Calculated properties

CdZnTeS in R3m, No. 160, start: r²SCAN | G0W0@r2SCAN | minimum over k of Ec(k) − Ev(k) in r2SCAN-based G0W0 1.84 eV | minimum direct gap minus fundamental gap from G0W0 on top of r2SCAN 0.00 eV
Sb₂AsS₂ in C2/m, No. 12, start: r²SCAN | G0W0@r2SCAN | minimum over k of Ec(k) − Ev(k) in r2SCAN-based G0W0 0.86 eV | minimum direct gap minus fundamental gap from G0W0 on top of r2SCAN 0.21 eV
CsInO₂ (cesium indium oxide) in P6₃/mmc, No. 194 | G0W0@r2SCAN | minimum over k of Ec(k) − Ev(k) in r2SCAN-based G0W0 3.90 eV | minimum direct gap minus fundamental gap from G0W0 on top of r2SCAN 0.00 eV
orthorhombic distrontium silicide in Pnma, No. 62, start: r²SCAN | G0W0@r2SCAN | minimum over k of Ec(k) − Ev(k) in r2SCAN-based G0W0 0.93 eV | minimum direct gap minus fundamental gap from G0W0 on top of r2SCAN 0.00 eV
MgCdO2 in R-3m, start: r²SCAN | G0W0@r2SCAN | minimum over k of Ec(k) − Ev(k) in r2SCAN-based G0W0 3.95 eV | minimum direct gap minus fundamental gap from G0W0 on top of r2SCAN 0.54 eV
sodium hexatitanate in C2/m, No. 12, start: r²SCAN | G0W0@r2SCAN | minimum over k of Ec(k) − Ev(k) in r2SCAN-based G0W0 4.96 eV | minimum direct gap minus fundamental gap from G0W0 on top of r2SCAN 0.00 eV [experimental value: band gap 3.5 eV (powder)]
cubic barium stannate, start: r²SCAN | G0W0@r2SCAN | minimum over k of Ec(k) − Ev(k) in r2SCAN-based G0W0 3.43 eV | minimum direct gap minus fundamental gap from G0W0 on top of r2SCAN 0.46 eV [experimental value: smallest direct gap 3.1 eV (cubic perovskite, single crystal, optical transmission)]
Li₂SiS₃ in Cmc2₁, No. 36, start: r²SCAN | G0W0@r2SCAN | minimum over k of Ec(k) − Ev(k) in r2SCAN-based G0W0 5.35 eV | minimum direct gap minus fundamental gap from G0W0 on top of r2SCAN 0.21 eV
CuTiPS₅ in P-1, No. 2, start: r²SCAN | G0W0@r2SCAN | minimum over k of Ec(k) − Ev(k) in r2SCAN-based G0W0 1.70 eV | minimum direct gap minus fundamental gap from G0W0 on top of r2SCAN 0.05 eV
RbScS2 in P63/mmc | G0W0@r2SCAN | minimum over k of Ec(k) − Ev(k) in r2SCAN-based G0W0 4.41 eV | minimum direct gap minus fundamental gap from G0W0 on top of r2SCAN 0.85 eV
intermetallic OsGa₃ in P4₂/mnm, No. 136, start: r²SCAN | G0W0@r2SCAN | minimum over k of Ec(k) − Ev(k) in r2SCAN-based G0W0 1.32 eV | minimum direct gap minus fundamental gap from G0W0 on top of r2SCAN 0.26 eV
PtTeBr₂ in P-1, No. 2, start: r²SCAN | G0W0@r2SCAN | minimum over k of Ec(k) − Ev(k) in r2SCAN-based G0W0 1.55 eV | minimum direct gap minus fundamental gap from G0W0 on top of r2SCAN 0.20 eV
Dy2(CN2)3 in C2/m, start: r²SCAN | G0W0@r2SCAN (remark: 4f levels left out) | minimum over k of Ec(k) − Ev(k) in r2SCAN-based G0W0 4.64 eV | minimum direct gap minus fundamental gap from G0W0 on top of r2SCAN 0.25 eV
AlSe in R3m, start: r²SCAN | G0W0@r2SCAN | minimum over k of Ec(k) − Ev(k) in r2SCAN-based G0W0 3.56 eV | minimum direct gap minus fundamental gap from G0W0 on top of r2SCAN 1.06 eV
Al3BN4 in Cm, start: r²SCAN | G0W0@r2SCAN | minimum over k of Ec(k) − Ev(k) in r2SCAN-based G0W0 5.96 eV | minimum direct gap minus fundamental gap from G0W0 on top of r2SCAN 0.00 eV